Calculated properties

Crystal & Space group & lab value & Method & Remark & Highest optical phonon frequency at Γ [cm^-1] \\
\hline
FeGeOS & Pca2$_{1}$, No. 29 & - & r²SCAN & without LO-TO splitting & 593 \\
Cs$_{3}$OBr & P6$_{3}$/mmc, No. 194 & - & r2SCAN+rVV10 & without LO-TO splitting & 339 \\
ZrIn$_{2}$ & I4$_{1}$/amd, No. 141 & - & r²SCAN & without LO-TO splitting & 197 \\
SrCuSbSe3 & P21/m & - & r2SCAN+rVV10 & without LO-TO splitting & 188 \\
LiLa$_{4}$CuO$_{8}$ & Cmmm, No. 65 & La2Li0.5Cu0.5O4 (alloy, I4/mmm): highest zone-centre phonon 710 cm⁻¹ (infrared transmission of powder in KBr) & r²SCAN & without LO-TO splitting & 701 \\
CaTi$_{2}$WO$_{8}$ & C2/m, No. 12 & - & r²SCAN & without LO-TO splitting & 909 \\
Ba$_{8}$Sb$_{4}$OF$_{2}$ & I4/mmm, No. 139 & - & r2SCAN+rVV10 & has imaginary modes; without LO-TO splitting & 277 \\
BaAl(BO3)F2 & P63/m & - & r²SCAN & without LO-TO splitting & 1290 \\
Hg2CdS3 & Cmc21 & - & r2SCAN+rVV10 & without LO-TO splitting & 295 \\
NbVO$_{4}$ & P2/c, No. 13 & - & r2SCAN+U & without LO-TO splitting & 805 \\
MnAsS4 & C2/m & - & r2SCAN+rVV10 & without LO-TO splitting & 383 \\
cubic K$_{2}$Sn$_{2}$O$_{3}$ & - & - & r²SCAN & without LO-TO splitting & 657 \\